Simulation summary

PtCu2 (Immm); LDA; computed Eg: 0.00 eV
YAlN2 (I41/amd); PET-OMat-S+D3(BJ) (machine-learned potential); cell volume per atom: 11.7 Å³/atom
KNaBi2Hf4O12 (Pmm2); PBEsol; cell parameter a: 5.730 Å; b lattice parameter: 8.208 Å; length of lattice vector c: 5.890 Å; ρ: 8.309 g cm⁻³; average distance from each atom to its closest neighbor: 2.103 Å; d_min(O–first shell): 2.002 Å
MnCrB7C (Pm); r2SCAN (remark: doubtful: it includes the strain energy of another functional's geometry); ΔEf: -0.06 eV per atom
FePtPdNi (Pmmm), under uniaxial strain of +1% in the [001] direction; PBE; cell volume per atom: 13.7 Å³/atom
beta-trisilicon tetranitride; GFN1-xTB (tight binding) (remark: without LO-TO splitting); highest optical phonon frequency at Γ: 849 cm-1 [observed: highest zone-centre phonon 1047 cm⁻¹ (Raman)]
ScInN2 (R-3m); r2SCAN; ΔEf: -1.03 eV per atom
EuAl2Ge2O8 (P-3); PBE+U; net magnetization: 0.54 μB per atom